Simulation summary

According to rVV10, LaH2I in P-3m1 (+3.6% shear strain between [11-20] and [0001]) (remark: without LO-TO splitting) has a highest-frequency Γ mode without LO–TO splitting of 1021 cm-1. According to PBEsol, Rb₄AuBr₃ in Cmmm (remark: without LO-TO splitting) has a highest-frequency Γ mode without LO–TO splitting of 91 cm-1. According to PET-OMAD-S (machine-learned potential), AlB₄P₃As₂ in R3m (at 3 GPa) (remark: without LO-TO splitting) has a highest-frequency Γ mode without LO–TO splitting of 768 cm-1. At the PBEsol level, Cu₂CdSiS₂Te₂ in C2 (-1% uniaxial strain along [001]) (remark: without LO-TO splitting) shows a highest-frequency Γ mode without LO–TO splitting of 460 cm-1. At the BEEF-vdW level, S in Cmme (remark: without LO-TO splitting) shows a highest-frequency Γ mode without LO–TO splitting of 717 cm-1. Measurements on S (Fddd) find a highest zone-centre phonon of 476.8 cm⁻¹ (vibrational spectroscopy below 20 K). According to HSE06, Ti₃ReNi₂ in P4/mmm (-3% uniaxial strain along [100]) (remark: without LO-TO splitting) has a highest-frequency Γ mode without LO–TO splitting of 325 cm-1. According to PET-MAD-S 1.6 (machine-learned potential), ScZr₂N₃ in P3̄m1 (remark: without LO-TO splitting) has a highest-frequency Γ mode without LO–TO splitting of 538 cm-1. According to r2SCAN, ordered Ga₀.₈₇₅Al₀.₁₂₅N in P3m1 (remark: without LO-TO splitting) has a highest-frequency Γ mode without LO–TO splitting of 804 cm-1. According to r2SCAN, L21 Co₂FeAl (+0.75% uniaxial strain along [111]) (remark: without LO-TO splitting) has a highest-frequency Γ mode without LO–TO splitting of 363 cm-1. According to PBEsol, SrHfCu₄Al₂ in P6̄m2 (remark: without LO-TO splitting) has a highest-frequency Γ mode without LO–TO splitting of 324 cm-1. At the PET-OMAD-S (machine-learned potential) level, Nowotny–Juza LiMgAs (remark: without LO-TO splitting) shows a highest-frequency Γ mode without LO–TO splitting of 318 cm-1. According to PET-OMat-S (machine-learned potential), ordered In₀.₆Al₀.₄As₀.₈Sb₀.₂ in R3m (on the lattice of Ga3Al2As4Sb) (remark: without LO-TO splitting) has a highest-frequency Γ mode without LO–TO splitting of 392 cm-1.